DFT results

crystal & symmetry & system & method & remark & result & expt. \\
\hline
Bi$_{2}$Sn$_{3}$As$_{6}$ & R3m & - & vdW-DF2 & - & E$_{f}$ 0.03 eV/atom & - \\
TaMoN2 & Pmma & - & PBEsol & - & density of states N(E) averaged over approximately E$_{F}$ ± 0.2 eV 0.440 states/eV per atom; polycrystalline shear modulus in the Voigt-Reuss-Hill approximation 201.4 GPa; Young's modulus (Voigt–Reuss–Hill average) 510.3 GPa; Poisson's ratio (Hill) 0.267; speed of sound (longitudinal, polycrystalline) 7.143 km s⁻¹; transverse sound velocity v$_{t}$ of the polycrystalline aggregate 4.028 km s⁻¹ & - \\
GaAl$_{3}$N$_{4}$ & R$\bar{3}$m & -3% equibiaxial strain in (0001) & optB86b-vdW & - & calculated band gap 3.28 eV & Al0.75Ga0.25N (alloy, wurtzite, P63mc): band gap = 5.25 eV (film, 300 K, deep-UV photoluminescence) \\
YMoO3 & Pnma & +2.4% uniaxial strain along [001] & PBEsol & not the ground state & density of states N(E) averaged over approximately E$_{F}$ ± 0.4 eV 0.508 states/eV per atom; degree of spin polarisation around E$_{F}$ 27.01 %; largest single-site spin moment (m$_{max}$) 0.466 μ_B & - \\
Al$_{2}$InGa$_{2}$As$_{5}$ & Cm & -2.4% equibiaxial strain in (010) & PBEsol & - & energy relative to the unstrained structure 12.19 meV atom⁻¹; ⟨σ$_{∥}$⟩ (tension positive) -3.476 GPa & - \\
MgZn$_{5}$S$_{5}$Se & P3m1 & - & PET-MAD-S 1.6 (machine-learned potential) & - & polycrystalline shear modulus in the Voigt-Reuss-Hill approximation 30.20 GPa; Young's modulus (Voigt–Reuss–Hill average) 79.11 GPa; elastic stiffness coefficient c$_{11}$ 112.5 GPa; elastic stiffness coefficient c$_{12}$ 52.63 GPa; elastic stiffness coefficient c$_{13}$ 40.92 GPa; elastic stiffness coefficient c$_{33}$ 129.2 GPa & - \\
Pd4ZnCuAl2 & Cmmm & - & HISS & - & calculated band gap 0.00 eV & - \\
TlCoCl$_{3}$ & P6$_{3}$/mmc & - & PBEsol+SOC & - & magnetization M 0.60 μB per atom & - \\
Ge$_{7}$C & Amm2 & -0.8% equibiaxial strain in (001) & PET-MAD-S 1.6 (machine-learned potential) & - & mean atomic volume 19.7 Å^3/atom & - \\
NiPdAgIn & Pmmm & - & optB88-vdW & - & density of states N(E) averaged over approximately E$_{F}$ ± 0.2 eV 0.282 states/eV per atom & - \\
NaCl-type MgSe & - & shear strain of +3.6% between the [110] and [001] directions & PET-OMAD-S (machine-learned potential) & without LO-TO splitting & ω$_{max}$(Γ) 189 cm⁻¹ & - \\
ZnPb$_{3}$S$_{3}$Se & R3m & fixed SnPb$_{3}$S$_{3}$Se cell & r2SCAN & - & average nearest-neighbour interatomic distance 2.789 Å; Zn-site bond length averaged over the 6 nearest neighbours 2.825 Å & - \\